DFT results

According to HISS, a (10-10)-cut slab of CsMo2O8V (approx. thickness 15 Å, W instead of the outermost Mo) has a computed energy band gap of 2.01 eV.
According to DFT-r2SCAN, the (11-20) face of rhombohedral BaGe2Pd in #166 (4.3 Å thin film) has a computed energy band gap of 0.00 eV.
At the DFT (LDA) level, the (10-10) face of rhombohedral Sc2SiTe in #166 (6.8 Å thin film) shows a computed energy band gap of 0.00 eV.
At the DFT-PBEsol level, the (001) face of orthorhombic NbTi5Zn6 in #71 (5.9 Å thin film) shows a computed energy band gap of 0.00 eV.
At the MS1 level, the (010) surface of AgSbS2 in P2/c (11.4 Å film) shows a computed energy band gap of 1.00 eV. Measurements on bulk AgSbS2 (miargyrite, monoclinic, Cc) find a band gap of 1.72 eV (powder, diffuse reflectance spectroscopy).
According to DFT-HSE06, the (100) face of orthorhombic Ag2STe in #36 (11.1 Å thin film) has a computed energy band gap of 1.07 eV.
According to DFT-HSE06, monoclinic CdLi2SSe2SiTe in #8 has a computed energy band gap of 2.64 eV.
At the DFT-HSE06 level, the (001) face of monoclinic AlCsSe2 in #15 (11.1 Å thin film) shows a computed energy band gap of 3.51 eV.